Crystal & Space group & Case & measured & Theory & Result \\
\hline
O1 S1 Sc2 Se1 & P6$_{3}$mc & (11-20)-oriented surface, thickness t = 5.3 Å & - & PBEsol & ionization energy 5.1 eV \\
potassium lutetium tetrafluoride & R-3m & - & - & revPBE & mean electron mass 0.54 m_e \\
ordered Mg$_{0.5}$Zn$_{0.5}$O & P4/mmm & - & Mg0.5Zn0.5O (alloy, P63mc): band gap 4.5 eV (film) & PBE0 & computed band gap 4.2 eV \\
CrSi2-type tantalum digermanide & - & - & - & MACE-MPA-0 (machine-learned potential) & energy of formation -0.2 eV/atom \\